compound & space group & system & measured & theory & remark & result \\
\hline
ordered Cd$_{0.75}$Zn$_{0.25}$O & P$\bar{4}$3m & (110) biaxial strain, ε = -1% & - & WC & - & lowest optical phonon at the zone centre (negative if imaginary) 63.84 cm⁻¹ \\
YTiZr & P3m1 & - & - & r²SCAN & - & density of states within about 0.2 eV of the Fermi level 1.607 states/eV per atom; mean Fermi velocity 2.385 10⁵ m/s; Drude plasma energy (mean over directions) 3.619 eV; Drude plasma energy (in the basal plane) 3.826 eV; Drude plasma energy (along c) 3.163 eV; resistivity times mean free path, ρλ (mean over directions) 10.97 10⁻¹⁶ Ω m² \\
3R beta-CuCNS & R3m & +1% uniaxial strain along [11-20] & unstrained CuCNS (Pbca): volume 16.53 Å³/atom (diffraction) & GGA-PBEsol & - & volume 16.7 Å³ per atom \\
Zr$_2$AgCd & P4/mmm & - & - & r²SCAN & without LO-TO splitting & highest zone-center phonon 168 cm⁻¹ \\
NaTlAg$_2$Te$_2$ & P$\bar{3}$m1 & - & - & PET-OMAD-S (machine-learned potential) & without LO-TO splitting & highest zone-center phonon 150 cm⁻¹ \\
K$_2$BeGeTe$_4$ & I$\bar{4}$ & (001) biaxial strain, ε = +3% & - & rSCAN & - & volume 34.5 Å³ per atom \\
In$_2$Te & C2/m & (001) biaxial strain, ε = -4.5% & - & HSE & - & theoretical band gap 0.00 eV \\
Cu$_3$VS$_3$Se & R3m & - & - & r²SCAN & - & volume 20.0 Å³ per atom \\